Computed values

cubic boron monoarsenide / PBEsol / G_H 127.8 GPa / VRH Young's modulus 294.3 GPa / C11 276.6 GPa / C12 72.90 GPa / C44 148.7 GPa / largest normal-mode wavenumber at the simulation cell's Brillouin-zone center 728.5 cm^-1 [experimental value: shear modulus = 128 GPa (zinc blende, single crystal, from measured elastic constants), Young's modulus = 388 GPa (cubic, single crystal), C11 = 291 GPa (single crystal, 295 K, picosecond interferometry), C12 = 79.5 GPa (cubic, single crystal, 298 K), C44 = 173 GPa (single crystal, 295 K, picosecond interferometry)]
trigonal InN2Sc [P-3m1] / PET-OMAD-S (machine-learned potential) / G_H 117.7 GPa / VRH Young's modulus 291.8 GPa / C11 364.0 GPa / C12 105.8 GPa / C13 96.51 GPa / C33 356.7 GPa
rhombohedral LaP2Ti [R-3m] / PET-OMAD-S (machine-learned potential) / G_H 56.40 GPa / VRH Young's modulus 141.8 GPa / C11 169.2 GPa / C12 58.38 GPa / C13 65.13 GPa / C33 162.2 GPa
cubic AuMgSb [F-43m] / PET-OMAD-S (machine-learned potential) / G_H 22.73 GPa / VRH Young's modulus 61.56 GPa / C11 91.29 GPa / C12 59.91 GPa / C44 29.14 GPa / largest normal-mode wavenumber at the simulation cell's Brillouin-zone center 209.1 cm^-1
monoclinic BiHgOSe [C2] / MACE-MPA-0 (machine-learned potential) (remark: doubtful) / G_H 9.31 GPa / VRH Young's modulus 24.96 GPa / isotropic Poisson ratio (VRH) 0.340 / longitudinal wave speed c_L in a polycrystal 2.152 km s⁻¹ / transverse wave speed c_T in a polycrystalline solid 1.059 km s⁻¹ / Θ_D (elastic) 120.7 K
rhombohedral S5SnSr4 [R-3m] / PET-MAD-S 1.6 (machine-learned potential) / G_H 33.50 GPa / VRH Young's modulus 82.66 GPa / C11 93.37 GPa / C12 26.40 GPa / C13 34.99 GPa / C33 86.17 GPa
orthorhombic Br2CaClK [Cmcm] / PET-OMat-S (machine-learned potential) / G_H 9.54 GPa / VRH Young's modulus 24.43 GPa / isotropic Poisson ratio (VRH) 0.280 / longitudinal wave speed c_L in a polycrystal 3.310 km s⁻¹ / transverse wave speed c_T in a polycrystalline solid 1.830 km s⁻¹ / Θ_D (elastic) 191.2 K
trigonal Ge4SeSn2Te5 [P3m1] / PET-MAD-S 1.6 (machine-learned potential) / G_H 20.43 GPa / VRH Young's modulus 49.17 GPa / C11 72.89 GPa / C12 14.69 GPa / C13 19.14 GPa / C33 25.82 GPa
tetragonal Ga2RhRu [P4/mmm] / PET-OMAD-S (machine-learned potential) / G_H 92.32 GPa / VRH Young's modulus 240.2 GPa / C11 326.6 GPa / C12 130.6 GPa / C13 147.6 GPa / C33 304.7 GPa
FeNi5 [P-6m2] / PET-OMat-S (machine-learned potential) / G_H 78.82 GPa / VRH Young's modulus 205.4 GPa / C11 297.0 GPa / C12 135.0 GPa / C13 91.52 GPa / C33 331.6 GPa
monoclinic AgGaSeTe [Cc] / MACE-MPA-0 (machine-learned potential) / G_H 14.55 GPa / VRH Young's modulus 38.90 GPa / isotropic Poisson ratio (VRH) 0.337 / longitudinal wave speed c_L in a polycrystal 3.264 km s⁻¹ / transverse wave speed c_T in a polycrystalline solid 1.618 km s⁻¹ / Θ_D (elastic) 176.6 K
SrCu3 [R-3m] / PET-OMat-S (machine-learned potential) / G_H 22.70 GPa / VRH Young's modulus 59.64 GPa / C11 123.4 GPa / C12 58.12 GPa / C13 16.00 GPa / C33 79.99 GPa